First-principles data

## Ag5PS4Cl2 (space group #38)
PBE0@PBE results
theoretical band gap: 3.33 eV
measured: band gap = 2.71 eV (powder, UV-vis-NIR diffuse reflectance)